Simulation summary

compound, space group, case, functional, remark, result, observed
VCu2, Immm, -, DFT-LDA, -, density of states within about 0.2 eV of the Fermi energy 0.697 states/eV per atom; average Fermi velocity 2.561 10⁵ m/s, -
AuMgCuZn, F-43m, -, PET-OMat-S (machine-learned potential), -, polycrystalline shear modulus in the Voigt-Reuss-Hill approximation 20.79 GPa; Young's modulus (Voigt–Reuss–Hill average) 58.21 GPa; c11 97.55 GPa; c12 97.17 GPa; c44 68.37 GPa; Hill-averaged Poisson ratio 0.400, -
Cu2NiPt, P4/mmm, -, r²SCAN-L, "doubtful: the average over energy may be far from the value at the Fermi level itself, and can even change the other way", density of states within about 0.2 eV of the Fermi energy 1.160 states/eV per atom, -
V9Ti2Re, Cmmm, -, PET-OMat-S (machine-learned potential), without LO-TO splitting, highest-frequency Γ mode without LO–TO splitting 264 cm^-1, -
Ti3Zn2Cd, Cmmm, -, SOGGA, -, magnetic moment 0.22 μB/atom, -
YSc3Ga2N6, P2/m, on the lattice of YSc3In2N6, vdW-DF3-opt2, -, computed energy band gap 0.20 eV, -
SrMg5P4, P-3m1, -, GGA-PBEsol, -, average electron effective mass 0.47 m₀, -
Rb2CaCl2I2, I4/mmm, -, HSE, -, computed energy band gap 5.24 eV, -
Ti2Sn2Te3SSe4, P1, "[010], [001] shear strain component = +3.6%", PBEsol0, -, computed energy band gap 1.56 eV, -
HfIrRhIn, I-4m2, -, GGA-PBEsol, -, bulk modulus B 209 GPa, -
In4Ga3P3As4, R3m, [0001] axis strained uniaxially by +3%, HSE, -, cell volume per atom 25.4 Å³/atom, -
KNaCa2Cl2Br4, Amm2, -, r²SCAN+D3(BJ), -, computed energy band gap 5.10 eV, -
Nb3C, Cmcm, -, HSE, -, density of states within about 0.2 eV of the Fermi energy 0.354 states/eV per atom, -
BiIn2SbTe6, Pm, under biaxial strain of +1.5% in the (001) plane, rVV10, -, density of states within about 0.2 eV of the Fermi energy 0.164 states/eV per atom; E(ε) − E(0) 2.427 meV atom⁻¹; mean in-plane stress σ_∥ (positive = tensile) 0.749 GPa, -
Zn3CdO2Se2, C2, -, GGA-PBEsol, -, formation energy -0.92 eV/atom, -
Ni2PtPd, P4/mmm, -, MACE-MPA-0 (machine-learned potential), without LO-TO splitting, highest-frequency Γ mode without LO–TO splitting 222 cm^-1, -
LuRu, Pm-3m, -, GGA-PBEsol, -, electron-phonon resistivity at 300 K 9.1 micro-ohm cm, -
FeRh2In, P4/mmm, -, HSE, -, density of states within about 0.2 eV of the Fermi energy 0.164 states/eV per atom; spin polarisation near the Fermi level 54.24 %; polycrystalline shear modulus in the Voigt-Reuss-Hill approximation 82.67 GPa; Young's modulus (Voigt–Reuss–Hill average) 216.3 GPa; c11 278.4 GPa; c12 136.5 GPa, -
SrMgSb, I4/mmm, under an applied pressure of 2 GPa, HSEsol, -, computed energy band gap 0.00 eV, -
Zn2PbO4, Cmmm, -, HSE, -, computed energy band gap 1.49 eV, -
NbVPd8, Cmmm, -, GGA-PBEsol, -, formation energy -0.20 eV/atom, -
ordered Cs0.5K1.5S, P-4m2, -, HSE, without LO-TO splitting, highest-frequency Γ mode without LO–TO splitting 184 cm^-1, -
ordered Ge0.5Si0.5C, R3m, -, r²SCAN, -, crystallographic density D_x 4.657 g/cm3; average nearest-neighbour interatomic distance 1.904 Å; a 3.156 Å; lattice constant c 15.47 Å; ⟨d⟩ from the Ge site to its 4 NNs 1.960 Å, -
NiCo3, Pmmm, -, BLYP, doubtful: it includes the strain energy of another functional's geometry, formation energy 0.04 eV/atom, -
D1a WNi4, -, [110] axis strained uniaxially by -1.2%, PET-OMAD-S (machine-learned potential), -, cell volume per atom 11.2 Å³/atom, unstrained WNi4 (I4/m): volume = 11.67 Å³/atom (diffraction)
Rh7In, Fm-3m, -, HSE, -, cell volume per atom 14.1 Å³/atom, -
K2CdPbO4, P2/m, -, EV93, -, directionally averaged hole effective mass (harmonic mean) 1.564 m₀, -
GaB3As2PSb, Cm, -, r²SCAN, -, ⟨d⟩ from the B site to its 4 NNs 2.158 Å, -
ScAs3Te6, R3m, -, HSE06+D3(BJ), -, c13 31.98 GPa; c33 70.33 GPa; c44 43.83 GPa; Hill-averaged Poisson ratio 0.221, -
Ti6Nb2VZn3, Cmmm, under biaxial strain of -1.2% in the (001) plane, PET-OMat-S (machine-learned potential), -, cell volume per atom 16.3 Å³/atom, -
Pt3Au2, P-3m1, -, r²SCAN+rVV10, doubtful: it includes the strain energy of another functional's geometry, formation energy 0.05 eV/atom, -
K2SCl4Br2, I4/m, -, PET-OMAD-S (machine-learned potential), -, bulk modulus B 13 GPa, -